{"formula": "InGa₄Al₂As₇ (indium gallium aluminum arsenide)", "sg": "R3m", "case": "on the lattice of InGa4Al2P7", "xc": "DFT-PBEsol", "calculated bandgap [eV]": 0.7}
{"formula": "Cs₂TaCl₄I₂", "sg": "I4/mmm", "xc": "DFT-r2SCAN", "calculated bandgap [eV]": 0.0}
{"formula": "Cs₂UO₂Cl₄", "sg": "C2/m", "case": "+4.5% biaxial strain in the (010) plane", "xc": "M05", "calculated bandgap [eV]": 5.1}
{"formula": "Ti-Co-Al compound Ti₂Co₄Al₃", "sg": "P3̄m1", "xc": "r2SCAN+rVV10", "calculated bandgap [eV]": 0.0}
{"formula": "N", "sg": "C2/c", "case": "at 2 GPa", "xc": "DD-r2SCANH", "calculated bandgap [eV]": 13.5, "observed": "N2 (Pa-3): optical gap 8.5 eV (film, 6 K, VUV absorption)"}
{"formula": "Sr₂Ca₂Sb₂Se", "sg": "I4/mmm", "xc": "MS1", "calculated bandgap [eV]": 1.1}
{"formula": "W-Co compound WCo₃", "sg": "Pm3̄n", "case": "spins ferromagnetic", "xc": "DFT-HSE06", "calculated bandgap [eV]": 0.0}
{"formula": "KTaO3", "sg": "Pm-3m", "xc": "BLYP", "calculated bandgap [eV]": 2.0, "observed": "band gap 3.5 eV (perovskite, approximate)"}
{"formula": "Zn₃V₂O₈ (zinc vanadium oxide)", "sg": "R3̄m", "xc": "DFT-PBEsol", "calculated bandgap [eV]": 2.7, "observed": "Zn3V2O8 (Cmce): band gap 2.96 eV (powder, UV-vis absorption edge with integrating sphere)"}
{"formula": "MgSe₂ (magnesium selenide)", "sg": "C2/c", "xc": "DFT-HSE06", "remark": "doubtful", "calculated bandgap [eV]": 0.7}
{"formula": "CdMnOS", "sg": "Pmmn", "case": "spins up-down-up-down", "xc": "DFT-HSE06", "calculated bandgap [eV]": 0.0}
{"formula": "Y-Au-Zn-Al compound Y₃AuZn₂Al₃", "sg": "P6̄2m", "xc": "DFT-HSE06", "calculated bandgap [eV]": 0.0}
{"formula": "HfZrSe2Te2", "sg": "P-3m1", "case": "on the lattice of HfTiSe2Te2", "xc": "HSE06+D3(BJ)", "calculated bandgap [eV]": 0.0}
{"formula": "Y-Pd-Au-Ga compound Y₂PdAu₃Ga₄", "sg": "P4̄m2", "xc": "DFT-HSE06", "calculated bandgap [eV]": 0.0}
{"formula": "ordered Na₀.₅Li₀.₅TaO₃", "sg": "R3", "case": "R3 order with 46% unlike pairs", "xc": "GW (G0W0@r2SCAN)", "calculated bandgap [eV]": 6.9}
{"formula": "C₇H₈S", "sg": "P2₁", "xc": "DFT (LDA)", "calculated bandgap [eV]": 3.5}